Calculated properties

Q: What does PBE+D3(BJ) give for β-GaS (+1.6% (0001) biaxial strain)?
A: The a is 3.646 Å, the c lattice constant is 15.26 Å, the calculated density is 3.849 g/cm³, the average nearest-neighbor distance is 2.357 Å, the shortest S–neighbor distance in the first coordination shell is 2.357 Å and the maximum first-shell bond length around sulfur is 2.357 Å.
Measurements on unstrained GaS (P63/mmc) find a = 3.59 Å. Measurements on unstrained GaS (hexagonal (lamellar), P63/mmc) find a density of 3.86 g/cm³.

Task: estimate the DFT (PBEsol) result for RuCoCu₄Al₆ in P2/m, no. 10 (at a pressure of 4.5 GPa).
Answer: a 4.841 Å, unit-cell parameter b 4.661 Å, c lattice constant 6.977 Å, calculated density 6.079 g/cm³, average nearest-neighbor distance 2.456 Å and shortest Al–neighbor distance in the first coordination shell 2.345 Å

Q: What does DFT (PBE) give for In2NAs in R3m (-0.8% biaxial strain in the (0001) plane)?
A: The a is 3.906 Å, the c lattice constant is 39.96 Å, the calculated density is 6.010 g/cm³, the average nearest-neighbor distance is 2.345 Å, the shortest As–neighbor distance in the first coordination shell is 2.565 Å and the maximum first-shell bond length around arsenic is 2.700 Å.

Q: What does DFT (PBE) give for TbMn₆Pb₆ in P6/mmm, no. 191?
A: The a is 5.734 Å and the c lattice constant is 9.575 Å.

Task: estimate the DFT (PBE) result for artroeite (H₂PbAlO₂F₃) (+2.4% (001) biaxial strain).
Answer: a 5.169 Å, unit-cell parameter b 6.629 Å, c lattice constant 6.854 Å, calculated density 5.026 g/cm³, average nearest-neighbor distance 1.513 Å and shortest O–neighbor distance in the first coordination shell 0.980 Å
When H2PbAlO2F3 (P-1) is measured, a = 6.27, b = 6.821, c = 5.057 Å (X-ray diffraction, on the paper's own axes). When unstrained H2PbAlO2F3 (artroeite, P-1) is measured, the density is 5.47 g/cm³ (single crystal, X-ray cell).

Q: What does DFT (PBEsol) give for Cu₃In₂AlO₆ in C2/m, no. 12 (+3% (001) biaxial strain)?
A: The a is 11.90 Å, the unit-cell parameter b is 3.231 Å, the c lattice constant is 9.094 Å, the calculated density is 5.885 g/cm³, the average nearest-neighbor distance is 1.920 Å and the shortest Al–neighbor distance in the first coordination shell is 1.905 Å.

Q: What does DFT (PBEsol) give for EuGaO₃ in C2/m, no. 12 (-0.8% [100] uniaxial strain)?
A: The a is 12.80 Å, the unit-cell parameter b is 3.683 Å, the c lattice constant is 5.823 Å, the calculated density is 6.536 g/cm³, the average nearest-neighbor distance is 1.973 Å and the shortest Eu–neighbor distance in the first coordination shell is 2.292 Å.

Task: estimate the DFT (PBEsol) result for SrZrPd2Sb2 in R3m.
Answer: a 4.546 Å, c lattice constant 23.82 Å, calculated density 7.423 g/cm³ and average nearest-neighbor distance 2.714 Å

Q: What does DFT (PBEsol) give for SrSiSb in R3, no. 146?
A: The a is 10.30 Å, the c lattice constant is 11.40 Å, the calculated density is 4.521 g/cm³, the average nearest-neighbor distance is 2.760 Å, the shortest Sr–neighbor distance in the first coordination shell is 3.110 Å and the maximum first-shell bond length around strontium is 3.768 Å.

Q: What does DFT-LDA give for Fe₃CoPtNi in P3m1, no. 156?
A: The a is 3.962 Å, the c lattice constant is 4.966 Å, the calculated density is 11.81 g/cm³, the average nearest-neighbor distance is 2.364 Å, the shortest Pt–neighbor distance in the first coordination shell is 2.472 Å and the maximum first-shell bond length around platinum is 2.737 Å.

Task: estimate the DFT (PBE) result for a two-dimensional (2D) nanosheet of WMoTe₄.
Answer: a 3.548 Å, unit-cell parameter b 6.146 Å, average nearest-neighbor distance 2.731 Å, thickness d from the bottommost to the topmost atom 3.619 Å, shortest Te–neighbor distance in the first coordination shell 2.730 Å and maximum first-shell bond length around tellurium 2.735 Å

Q: What does DFT (PBEsol) give for α-quartz SiO2 in P3221 (at 8 GPa)?
A: The a is 4.644 Å, the c lattice constant is 5.236 Å, the calculated density is 3.061 g/cm³, the average nearest-neighbor distance is 1.608 Å, the shortest Si–neighbor distance in the first coordination shell is 1.608 Å and the maximum first-shell bond length around silicon is 1.617 Å.
When SiO2 (P3221) at ambient pressure is measured, a = 4.916, c = 5.408 Å (single crystal, 295 K, single-crystal X-ray diffraction). When SiO2 (β-quartz (low-temperature form, trigonal), P3121) at ambient pressure is measured, the density is 2.65 g/cm³ (293 K).

Task: estimate the DFT (PBE) result for Pb₂HfSnO₆ in P4/mmm, no. 123 (at a pressure of 5 GPa).
Answer: a 4.114 Å, c lattice constant 8.154 Å, calculated density 9.717 g/cm³, average nearest-neighbor distance 2.208 Å, shortest O–neighbor distance in the first coordination shell 2.015 Å and maximum first-shell bond length around oxygen 2.062 Å

Q: What does rev-vdW-DF2 give for TaWSe₄ in P6̄m2, no. 187?
A: The a is 3.376 Å, the c lattice constant is 12.97 Å, the calculated density is 8.831 g/cm³ and the average nearest-neighbor distance is 2.575 Å.
In experiments on W0.50Ta0.50Se2 (alloy, CdCl2 type, R-3m), the density is 8.999 g/cm³ (powder, X-ray density).

Task: estimate the DFT (PBEsol) result for ZnSiO3 in Imm2 (+1% biaxial strain in the (010) plane).
Answer: a 2.779 Å, unit-cell parameter b 10.79 Å, c lattice constant 5.926 Å, calculated density 5.287 g/cm³, average nearest-neighbor distance 1.841 Å and shortest O–neighbor distance in the first coordination shell 1.792 Å
In experiments on unstrained ZnSiO3 (amorphous), the density is 3.86 g/cm³ (glass).

Q: What does r2SCAN meta-GGA give for PbSnSSe in Amm2, no. 38 (at a pressure of 6 GPa)?
A: The a is 4.143 Å, the unit-cell parameter b is 4.088 Å, the c lattice constant is 11.27 Å, the calculated density is 7.603 g/cm³ and the average nearest-neighbor distance is 2.684 Å.

Q: What does DFT (PBEsol) give for Co2PdFe in P21/m (-0.75% biaxial strain in the (001) plane)?
A: The a is 5.120 Å, the unit-cell parameter b is 2.574 Å, the c lattice constant is 7.570 Å, the calculated density is 9.886 g/cm³, the average nearest-neighbor distance is 2.465 Å and the shortest Fe–neighbor distance in the first coordination shell is 2.446 Å.

Q: What does DFT (PBE) give for Pd₅Ni₃Cu₂C₂ in F4̄3m, no. 216?
A: The a is 10.51 Å.

Task: estimate the r2SCAN meta-GGA result for Hf2Zr3TaN6 in P3m1 (-1.5% biaxial strain in the (0001) plane).
Answer: a 3.080 Å, c lattice constant 16.59 Å, calculated density 10.92 g/cm³, average nearest-neighbor distance 2.234 Å, shortest N–neighbor distance in the first coordination shell 2.211 Å and maximum first-shell bond length around nitrogen 2.311 Å

Q: What does PBE+D3(BJ) give for TaWS₂Se₂ in P3m1, no. 156?
A: The a is 3.288 Å, the c lattice constant is 12.34 Å, the calculated density is 8.431 g/cm³, the average nearest-neighbor distance is 2.480 Å, the shortest S–neighbor distance in the first coordination shell is 2.426 Å and the maximum first-shell bond length around sulfur is 2.452 Å.

Q: What does DFT-LDA give for Ag5CuSn6 in P-3m1?
A: The a is 4.243 Å, the c lattice constant is 16.10 Å, the calculated density is 8.697 g/cm³, the average nearest-neighbor distance is 2.712 Å, the shortest Sn–neighbor distance in the first coordination shell is 2.702 Å and the maximum first-shell bond length around tin is 2.835 Å.

Task: estimate the DFT (PBEsol) result for NiFe in R3̄m, no. 166.
Answer: a 2.480 Å, c lattice constant 12.24 Å, calculated density 8.753 g/cm³ and average nearest-neighbor distance 2.480 Å
Measurements on NiFe (tetrataenite, P4/mmm) find a density of 8.275 g/cm³ (calculated from cell).

Q: What does PBE+D3(BJ) give for W₂MoS₃Se₃ in Cm, no. 8 (-1.6% (001) biaxial strain)?
A: The a is 12.38 Å, the unit-cell parameter b is 3.167 Å, the c lattice constant is 9.671 Å, the calculated density is 8.127 g/cm³, the average nearest-neighbor distance is 2.439 Å and the shortest Se–neighbor distance in the first coordination shell is 2.514 Å.

Task: estimate the r2SCAN meta-GGA result for HfSnO₄ in I4₁md, no. 109 (at a pressure of 15 GPa).
Answer: a 6.618 Å, c lattice constant 6.348 Å, calculated density 8.628 g/cm³, average nearest-neighbor distance 2.014 Å and Sn-site bond length averaged over the 6 nearest neighbours 2.032 Å